First-principles data

DFT (PBE) predicts that ScGaMgO4 (R3m) (+1.5% biaxial strain in the (10-10) plane) has a CBM effective mass of 0.40 m0.

r2SCAN meta-GGA gives HfWO4 (Cmmm) (-2% uniaxial strain along [001]) a density of states within about 0.2 eV of the Fermi energy of 0.650 states/eV per atom, a strain-induced change in total energy of 2.576 meV atom⁻¹ and an axial stress under uniaxial loading (tensile positive) of -4.026 GPa.

MACE-MPA-0 (machine-learned potential) gives Ni4Cu3Al7 (P3m1) an atomic volume of 14 Å³ per atom.

PBE+D3(BJ) gives HfSnS2Se2 (P2/m) ((100) biaxial strain, ε_∥ = +1%, ε_⊥ = 0) a nearest-neighbor distance averaged over all atoms of 2.621 Å, a minimum first-shell distance around Hf of 2.554 Å and a maximum distance from Hf to its first-shell neighbors of 2.731 Å.

GFN1-xTB (tight binding) predicts that TaMo3S8 (P-6m2) (-1.5% biaxial strain in the (0001) plane, other dimensions held) (remark: doubtful: it relaxed to a cell whose proportions differ from the given one's by over 8%) has a density of states within about 0.4 eV of the Fermi energy of 0.210 states/eV per atom, a strain-induced change in total energy of 4.798 meV atom⁻¹ and a ⟨σ_∥⟩ (tension positive) of -3.089 GPa.

DFT (PBEsol) gives ZrTiO4 (zirconium titanate) (Cmmm) (-1.5% axial strain in the [001] direction) a strain-induced change in total energy of 3.003 meV atom⁻¹ and an axial stress under uniaxial loading (tensile positive) of -5.445 GPa.

DFT (PBEsol) gives InGaO3 (Cm) (+1.5% [010] uniaxial strain, lateral dimensions fixed) a CBM effective mass of 0.19 m0.

DFT (PBE) predicts that Co3SiP2 (Cmc21) has a net spin moment of 0.0 Bohr magnetons per atom.

mBJ predicts that LiNbS3 (R3c) (+1.5% (0001) biaxial strain) has a hole effective mass m_h* harmonically averaged over directions of 0.975 m0.

MACE-MPA-0 (machine-learned potential) gives B2Al3As3Sb2 (R3m) a formation enthalpy of 0.0 eV/atom.

DFT (PBEsol) predicts that K2CuPCl6 (Fm-3m) has a lowest q = 0 optical phonon frequency ν_opt (minus sign if imaginary) of -29.25 cm-1.

DFT (PBEsol) gives beta-silicon nitride a calculated minimum vertical band gap of 4.234 eV. In the lab, Si3N4 (γ, spinel, Fd-3m) shows a band gap of 5.05 eV (direct).

DFT (PBEsol) gives SiO2 (Pbcn) (on the lattice of GeO2) a static relative permittivity of 26. Experimentally, unstrained SiO2 (amorphous) has a static permittivity of 3.9 (298 K).

DFT (PBEsol) predicts that Y2Sc5InN8 (P4/mmm) has a formation enthalpy of -1.7 eV/atom.

PBE+U gives Co2InGaO5 (P63/mmc) an atomic volume of 12 Å³ per atom.

SevenNet-0 (machine-learned potential) gives CuScW2O8 (P2) a K_0 of 124 GPa.

PET-OMat-S (machine-learned potential) gives HfTi4N5 (I4/m) (-4.5% biaxial strain in the (100) plane, other dimensions held) a strain-induced change in total energy of 98.11 meV atom⁻¹ and a ⟨σ_∥⟩ (tension positive) of -38.91 GPa.

DFT (PBE) gives Cs2ZnBr4 (cesium tetrabromozincate) (Pnma) (+0.5% axial strain in the [010] direction) an atomic volume of 41 Å³ per atom. When unstrained Cs2ZnBr4 (Pnma) is measured, the volume is 38.24 Å³/atom (diffraction).

PET-OMAD-S (machine-learned potential) gives TaHfC2 (P-6m2) a single-crystal elastic constant C44 of 161.5 GPa, a Poisson's ratio (Voigt–Reuss–Hill average) of 0.254, a longitudinal sound speed in the polycrystalline material of 5.840 km s⁻¹, a polycrystalline shear wave velocity of 3.356 km s⁻¹ and a Debye temperature Θ_D from the average sound velocity of 491.6 K.

DFT-LDA gives rock-salt vanadium carbide a density of states within about 0.2 eV of the Fermi energy of 0.534 states/eV per atom and a mean magnitude of the group velocity on the Fermi surface of 4.878 10⁵ m/s.

r2SCAN meta-GGA gives CaBaZr2O6 (P4/mmm) (remark: doubtful: it includes the strain energy of another functional's geometry) a formation enthalpy of -3.5 eV/atom.

DFT-LDA gives WSiC2 (P63mc) a density of states within about 0.2 eV of the Fermi energy of 0.456 states/eV per atom.

DFT-LDA predicts that gray selenium (Se) (-1.2% (0001) biaxial strain) has a strain-induced change in total energy of 1.612 meV atom⁻¹ and a ⟨σ_∥⟩ (tension positive) of -0.621 GPa.

rev-vdW-DF2 gives TaCdSe2 (P-6m2) a single-crystal elastic constant C13 of 13.27 GPa, a single-crystal elastic constant C33 of 70.60 GPa, a single-crystal elastic constant C44 of 5.25 GPa and a Poisson's ratio (Voigt–Reuss–Hill average) of 0.309.

DFT (PBEsol) gives Na6Se5O (P3) a formation enthalpy of -0.8 eV/atom.

r2SCAN meta-GGA gives AgCu2Ga (P4/mmm) (+2% (001) biaxial strain) (remark: doubtful) a strain-induced change in total energy of 2.185 meV atom⁻¹.

SevenNet-0 (machine-learned potential) predicts that Zr2AlC MAX phase (P63/mmc) has a formation enthalpy of -0.7 eV/atom.

PET-OMat-S (machine-learned potential) predicts that InGa2Al3N6 (Cm) has an atomic volume of 12 Å³ per atom.

DFT (PBE) predicts that CdCoO3 (P4/mmm) (under 2 GPa) has a net spin moment of 0.5 Bohr magnetons per atom.

PET-OMat-S (machine-learned potential) predicts that Hf4ZrTa5Si6 (P3) (remark: without LO-TO splitting) has a highest phonon wavenumber at q = 0 (without LO–TO splitting) of 403 cm-1.

PBE+U predicts that K5Fe2VO6 (I-42d) has a largest on-site spin moment of 3.650 μB.

HSE06@PBE predicts that CdZnTe2 (P3m1) has a calculated bandgap energy of 1.3 eV.